* D03 triiron aluminide, pressure: 12 GPa: PBEsol (remark: doubtful) density of states within about 0.2 eV of the Fermi level 0.848 states/eV per atom, spin polarisation near the Fermi level -21.64 %
* Mn3 Ru1 Se8 (space group R-3, no. 148): PBEsol density 7.536 g/cm³, mean distance to the nearest neighbour 2.402 Å, lattice constant a 8.235 Å, lattice constant c 10.10 Å, mean distance from the Se site to its 4 nearest neighbours 2.448 Å
* hexagonal La2O3 (space group P-3m1): PBEsol calculated band gap 3.78 eV [expt.: band gap = 5.5 eV (optical edge)]
* HfSeTe (space group P3m1), at 2 GPa: r2SCAN+rVV10 density of states at the Fermi level 0.079 states/eV per atom
* luzonite-type In0.25Ga0.75As: PET-MAD-S 1.6 (machine-learned potential) volume 24.2 Å³ per atom
* h-BN (space group P63/mmc): GW (G₀W₀@PBE) calculated band gap 4.88 eV [expt.: band gap = 6.4 eV (hexagonal, approximate)]
* Ga2 Ge2 Te5 (space group P-3m1, no. 164): rev-vdW-DF2 density of states within about 0.2 eV of the Fermi level 0.383 states/eV per atom
* Au2 In3 Pd1 (space group R3m, no. 160), pressure: 4 GPa: r2SCAN density of states within about 0.2 eV of the Fermi level 0.363 states/eV per atom